First-principles data

Al1 B2 Mn6 [I4/mcm] was studied in r2SCAN meta-GGA, where its largest atom-resolved magnetic moment equals 2.73 μ_B, its Js equals 0.00 T, its magnitude of the spin polarisation of the Fermi-level density of states equals 0.0 % and its energy advantage of parallel spin alignment over the best alternative arrangement equals -118 meV per magnetic atom.

brownmillerite-type Sr₂MnAlO₅ was studied in r2SCAN+U, where its largest atom-resolved magnetic moment equals 3.28 μ_B, its Js equals 0.00 T and its energy advantage of parallel spin alignment over the best alternative arrangement equals -8.9 meV per magnetic atom.

Within GGA-PBE, Na3Fe2O3(PO4) [P1] is found to have a largest atom-resolved magnetic moment of 3.23 μ_B, a Js of 0.00 T and an energy advantage of parallel spin alignment over the best alternative arrangement of -568 meV per magnetic atom.

Within r2SCAN meta-GGA, Co1 Mg2 Mn3 O8 [C2/m] is found to have a largest atom-resolved magnetic moment of 3.28 μ_B, a Js of 0.63 T and an energy advantage of parallel spin alignment over the best alternative arrangement of -20 meV per magnetic atom.

Cu1 La1 Mn1 Si2 [I4̄m2] was studied in r2SCAN meta-GGA, where its largest atom-resolved magnetic moment equals 3.56 μ_B, its Js equals 0.51 T, its magnitude of the spin polarisation of the Fermi-level density of states equals 32 % and its energy advantage of parallel spin alignment over the best alternative arrangement equals 50 meV per magnetic atom.

Cd1 Co1 O3 [P1̄] was studied in r2SCAN+U, where its largest atom-resolved magnetic moment equals 0.97 μ_B and its Js equals 0.00 T.

cubic chromium(III) nitride was studied in r2SCAN meta-GGA, where its largest atom-resolved magnetic moment equals 2.33 μ_B, its Js equals 0.00 T and its energy advantage of parallel spin alignment over the best alternative arrangement equals -249.2 meV per magnetic atom. Experimentally, CrN (Fm-3m) has an ordered moment of 2.4 μB (for Cr, in the orthorhombic phase below the Néel point, by neutron diffraction).

Within r2SCAN meta-GGA, Eu1 F3 Li1 [R3̄c] is found to have a largest atom-resolved magnetic moment of 6.78 μ_B, a Js of 1.43 T and an energy advantage of parallel spin alignment over the best alternative arrangement of 3 meV per magnetic atom.

B2 C2 Ni3 O12 Si1 [R3̄] was studied in r2SCAN meta-GGA (remark: the magnetic order is undecided), where its largest atom-resolved magnetic moment equals 1.68 μ_B, its Js equals 0.14 T and its energy advantage of parallel spin alignment over the best alternative arrangement equals -5 meV per magnetic atom.

orthorhombic Nd₂NiO₄ [Cmce] was studied in r2SCAN+U (remark: 4f moments left out), where its largest atom-resolved magnetic moment equals 1.61 μ_B, its Js equals 0.00 T and its energy advantage of parallel spin alignment over the best alternative arrangement equals -120 meV per magnetic atom. In experiments on Nd2NiO4 (low-temperature tetragonal (LTT) Ruddlesden-Popper, P42/ncm), the ordered moment is 3.2 μB (powder, for Nd, 1.5 K, earlier experiment).

Within GGA-PBE, cubic Cs₂NaFeF₆ [Fm3̄m] is found to have a largest atom-resolved magnetic moment of 3.93 μ_B, a Js of 0.00 T and an energy advantage of parallel spin alignment over the best alternative arrangement of -1 meV per magnetic atom.

Within GGA-PBE, BaMn2GeAs [P4/mmm] is found to have a largest atom-resolved magnetic moment of 3.19 μ_B, a Js of 0.00 T, a magnitude of the spin polarisation of the Fermi-level density of states of 0.0 % and an energy advantage of parallel spin alignment over the best alternative arrangement of -138 meV per magnetic atom.

vanadium oxymonochloride [Pmmn] was studied in r2SCAN meta-GGA, where its largest atom-resolved magnetic moment equals 1.49 μ_B, its Js equals 0.00 T and its energy advantage of parallel spin alignment over the best alternative arrangement equals -17 meV per magnetic atom. In the lab, VOCl (Pmmn) shows an ordered moment of 1.3 μB (for V, 2 K, neutron powder diffraction).

Within r2SCAN meta-GGA, Mn2 Na1 O4 [C2/m] is found to have a largest atom-resolved magnetic moment of 3.82 μ_B, a Js of 0.00 T and an energy advantage of parallel spin alignment over the best alternative arrangement of -40 meV per magnetic atom.

Within r2SCAN+U, Co1 Li2 Ni1 O4 [P1̄] is found to have a largest atom-resolved magnetic moment of 0.96 μ_B, a Js of 0.00 T and an energy advantage of parallel spin alignment over the best alternative arrangement of -5 meV per magnetic atom.

Within r2SCAN meta-GGA, Fe1 Mn2 Zn1 [Cmmm] is found to have a largest atom-resolved magnetic moment of 3.61 μ_B, a Js of 0.00 T, a magnitude of the spin polarisation of the Fermi-level density of states of 0.0 % and an energy advantage of parallel spin alignment over the best alternative arrangement of -37 meV per magnetic atom.

Within GGA-PBE, Cr3 O6 V1 [R3] is found to have a largest atom-resolved magnetic moment of 2.24 μ_B, a Js of 0.12 T, a magnitude of the spin polarisation of the Fermi-level density of states of 100 % and an energy advantage of parallel spin alignment over the best alternative arrangement of -110 meV per magnetic atom.

Mn3IrH [P63/mmc] was studied in r2SCAN meta-GGA, where its largest atom-resolved magnetic moment equals 3.23 μ_B, its Js equals 0.00 T, its magnitude of the spin polarisation of the Fermi-level density of states equals 0.0 % and its energy advantage of parallel spin alignment over the best alternative arrangement equals -320 meV per magnetic atom.

Within r2SCAN+rVV10, Co1 N2 Sr2 [I4/mmm] is found to have a largest atom-resolved magnetic moment of 2.05 μ_B, a Js of 0.00 T and an energy advantage of parallel spin alignment over the best alternative arrangement of -11 meV per magnetic atom.

Cd1 F6 Re1 [R3̄] was studied in r2SCAN meta-GGA, where its largest atom-resolved magnetic moment equals 1.49 μ_B, its Js equals 0.00 T and its energy advantage of parallel spin alignment over the best alternative arrangement equals -0.7 meV per magnetic atom.

Within r2SCAN meta-GGA, Cu3Mg2GaO8 [R-3m] is found to have a largest atom-resolved magnetic moment of 1.03 μ_B, a Js of 0.00 T and an energy advantage of parallel spin alignment over the best alternative arrangement of -20 meV per magnetic atom.

Ba1 Ni3 O6 [P3̄1m] was studied in r2SCAN+rVV10, where its largest atom-resolved magnetic moment equals 1.56 μ_B, its Js equals 0.00 T and its energy advantage of parallel spin alignment over the best alternative arrangement equals -5 meV per magnetic atom.

CsCl-type MnRh was studied in r2SCAN meta-GGA (remark: the magnetic order is undecided), where its largest atom-resolved magnetic moment equals 3.89 μ_B, its Js equals 0.00 T, its magnitude of the spin polarisation of the Fermi-level density of states equals 0.0 % and its energy advantage of parallel spin alignment over the best alternative arrangement equals -0.6 meV per magnetic atom. As measured, MnRh (tetragonal CuAu (L1_0) type, P4/mmm) has an ordered moment of 2.3 μB (for Mn, 77 K, neutron diffraction).

Ag1 Sc1 Se4 V1 [Imma] was studied in r2SCAN+rVV10, where its largest atom-resolved magnetic moment equals 1.50 μ_B, its Js equals 0.09 T, its magnitude of the spin polarisation of the Fermi-level density of states equals 52 % and its energy advantage of parallel spin alignment over the best alternative arrangement equals 15 meV per magnetic atom.